Simulation summary

Within HISS, a V_{Cu}× center in CuTi2O5 (C2/c, #15) (calculated in a cell of 32 atoms) (remark: doubtful) is found to have a calculated maximum gap around the Fermi energy of 0.979 eV. Al substituting for Ga (next to 1 Ga, 2 Se and 1 Te) in InGa3TeSe3 (P1) (1 in 12) was studied in SCAN+rVV10, where its calculated maximum gap around the Fermi energy equals 0.835 eV and its calculated ε(lowest unoccupied) − ε(highest occupied) equals 0.835 eV. Within PBE0, a neutral Zn interstitial in HgZn4STe4 (Cm) (30-atom cell) is found to have a calculated maximum gap around the Fermi energy of 1.497 eV and a calculated ε(lowest unoccupied) − ε(highest occupied) of 1.497 eV. Within r²SCAN, a Bi_{Se} center (next to 4 Cd) in Cd3Zn2Se3Te2 (P1, #1) (1 out of 9) is found to have a calculated maximum gap around the Fermi energy of 0.637 eV and a calculated ε(lowest unoccupied) − ε(highest occupied) of 0.000 eV. A Ru_{Te} center in paratellurite (tellurium dioxide) (1 out of 8) was studied in HSE, where its calculated maximum gap around the Fermi energy equals 1.772 eV, its calculated ε(lowest unoccupied) − ε(highest occupied) equals 1.772 eV and its net spin magnetization integrated over the cell equals 2 μ_B. In experiments on undoped TeO2 (α, P41212), the optical gap is 3.75 eV. Within HSEsol, Zn17CdSe18 (Cm, #8) is found to have a calculated maximum gap around the Fermi energy of 2.127 eV and a calculated ε(lowest unoccupied) − ε(highest occupied) of 2.127 eV. aphthitalite (K3NaS2O8) was studied in HSE06@PBE, where its calculated maximum gap around the Fermi energy equals 7.434 eV and its calculated ε(lowest unoccupied) − ε(highest occupied) equals 7.434 eV. A Ge_{i}× center in HfTiGe2O8 (Cm, #8) (calculated in a cell of 36 atoms) was studied in DD-PBE0, where its calculated maximum gap around the Fermi energy equals 2.790 eV, its calculated ε(lowest unoccupied) − ε(highest occupied) equals 2.790 eV, its net spin magnetization integrated over the cell equals 2 μ_B and its highest spin magnetic moment among all atomic sites equals 0.724 μ_B. PbCd5S6 (Pm) was studied in MS-PBEl, where its calculated maximum gap around the Fermi energy equals 1.652 eV and its calculated ε(lowest unoccupied) − ε(highest occupied) equals 1.652 eV. Cd substituting for Ge in α-quartz GeO2 (P3121) (16.7% Cd) was studied in CAM-B3LYP (remark: doubtful), where its calculated maximum gap around the Fermi energy equals 4.778 eV. Measurements on undoped GeO2 (hexagonal, quartz type, P3121) find a band gap of 6.6 eV. Within rev-vdW-DF2, a Cl_{N} center in c-hafnium(IV) nitride (1 out of 16) is found to have a calculated maximum gap around the Fermi energy of 1.407 eV and a calculated ε(lowest unoccupied) − ε(highest occupied) of 0.000 eV. In experiments on undoped Hf3N4 (I-43d), the band gap is 2.05 eV (soft X-ray absorption and emission spectroscopy). A Se_{O} center in Ba2LaTaO6 (R-3, #148) (1 out of 18) was studied in DD-PBE0, where its calculated maximum gap around the Fermi energy equals 4.306 eV and its calculated ε(lowest unoccupied) − ε(highest occupied) equals 4.306 eV. Within HSE, BaGe3Se4 (Pm) is found to have a calculated maximum gap around the Fermi energy of 0.966 eV and a calculated ε(lowest unoccupied) − ε(highest occupied) of 0.966 eV. A V_{At}× center in a sheet of CdAt2 (calculated in a cell of 36 atoms) was studied in TASK, where its calculated maximum gap around the Fermi energy equals 2.916 eV and its calculated ε(lowest unoccupied) − ε(highest occupied) equals 0.000 eV. Within revTPSS, InAl5P6 (C222, #21) is found to have a calculated maximum gap around the Fermi energy of 1.604 eV and a calculated ε(lowest unoccupied) − ε(highest occupied) of 1.604 eV. A Pb_{Si} center in cadmium silicon phosphide chalcopyrite (1 out of 8) was studied in HSE12, where its calculated maximum gap around the Fermi energy equals 2.268 eV and its calculated ε(lowest unoccupied) − ε(highest occupied) equals 2.268 eV. Measurements on undoped CdSiP2 (I-42d) find a band gap of 2.2 eV. Within HSE12s, a P_{i}× center in In4N3P (Pm, #6) (calculated in a cell of 32 atoms) (remark: doubtful) is found to have a calculated maximum gap around the Fermi energy of 0.557 eV. A Zn_{Te}× center in Zn2SeTe (R3m, #160) (calculated in a cell of 28 atoms) was studied in DD-RSH-CAM, where its calculated maximum gap around the Fermi energy equals 1.277 eV and its calculated ε(lowest unoccupied) − ε(highest occupied) equals 0.964 eV. Experiment gives undoped ZnSe0.5Te0.5 (alloy, F-43m) a band gap of 2.12 eV. Within HISS, a Te_{Se}× center (site 5 of 5) in Cd8S2Se5Te (Cm, #8) (calculated in a cell of 32 atoms) is found to have a calculated maximum gap around the Fermi energy of 1.574 eV and a calculated ε(lowest unoccupied) − ε(highest occupied) of 1.574 eV. Within r²SCAN0, silicon disulfide (P21/c, #14) is found to have a calculated maximum gap around the Fermi energy of 5.001 eV and a calculated ε(lowest unoccupied) − ε(highest occupied) of 5.001 eV. Within HSE, an Al_{P}× center (site 2 of 4) in GaAl4P4As (Cm, #8) (calculated in a cell of 30 atoms) is found to have a calculated maximum gap around the Fermi energy of 0.519 eV, a calculated ε(lowest unoccupied) − ε(highest occupied) of 0.000 eV, a net spin magnetization integrated over the cell of 2 μ_B and a highest spin magnetic moment among all atomic sites of 0.182 μ_B. A Be_{Al} center (next to 1 N) in Al6C3N2 (R-3m, #166) (1 out of 24) was studied in r²SCAN+D3(BJ)-ATM, where its calculated maximum gap around the Fermi energy equals 1.125 eV and its calculated ε(lowest unoccupied) − ε(highest occupied) equals 0.000 eV. Within GGA-PBEsol, a Cl_{S} center (site 1 of 4) in Cd5ZnS4Se2 (P1, #1) (1 out of 8) is found to have a calculated maximum gap around the Fermi energy of 0.819 eV and a calculated ε(lowest unoccupied) − ε(highest occupied) of 0.000 eV. Within r²SCAN, a V_{Ba}× center in Ba2BiNbO6 (R-3, #148) (calculated in a cell of 30 atoms) (remark: doubtful) is found to have a calculated maximum gap around the Fermi energy of 1.719 eV. Experimentally, Ba2BiNbO6 (double perovskite, R-3) has a band gap of 2.8 eV (film, 300 K, UV-vis-NIR absorption). K4RuN6O12 (R-3, #148) was studied in WC, where its calculated maximum gap around the Fermi energy equals 2.408 eV and its calculated ε(lowest unoccupied) − ε(highest occupied) equals 2.408 eV. A Sc_{Al}× center in YScAlInN4 (P2/m, #10) (calculated in a cell of 32 atoms) was studied in evGW0@r²SCAN, where its calculated maximum gap around the Fermi energy equals 2.211 eV and its calculated ε(lowest unoccupied) − ε(highest occupied) equals 2.211 eV. Within HSE, a Se_{Au}× center in K3AuSe2 (R-3c, #167) (calculated in a cell of 24 atoms) (remark: doubtful: the run may have ended in a false, metastable or unconverged electronic or spin state) is found to have a calculated maximum gap around the Fermi energy of 2.772 eV, a calculated ε(lowest unoccupied) − ε(highest occupied) of 0.000 eV and a highest spin magnetic moment among all atomic sites of 0.285 μ_B. InGaAl3N5 (Cm, #8) was studied in DSH, where its calculated maximum gap around the Fermi energy equals 3.677 eV and its calculated ε(lowest unoccupied) − ε(highest occupied) equals 3.677 eV. An As_{Te} center in Fr2ZnTe2 (C2/c, #15) (1 out of 12) was studied in DD-r²SCANH (remark: doubtful), where its calculated maximum gap around the Fermi energy equals 2.045 eV. A neutral Mg vacancy (site 2 of 2) in Mg3GeSi4N8 (C2) (32-atom cell) was studied in LDA, where its calculated maximum gap around the Fermi energy equals 0.883 eV and its calculated ε(lowest unoccupied) − ε(highest occupied) equals 0.883 eV. Within DD-PBE0, Ca4Bi6O13 (Pm, #6) is found to have a calculated maximum gap around the Fermi energy of 3.423 eV and a calculated ε(lowest unoccupied) − ε(highest occupied) of 3.423 eV. In experiments on Ca4Bi6O13 (Amm2), the band gap is 2.82 eV (powder, diffuse reflectance). Within DD-RSH-CAM, HfZrSn2S8 (C2/m, #12) is found to have a calculated maximum gap around the Fermi energy of 1.389 eV and a calculated ε(lowest unoccupied) − ε(highest occupied) of 1.389 eV.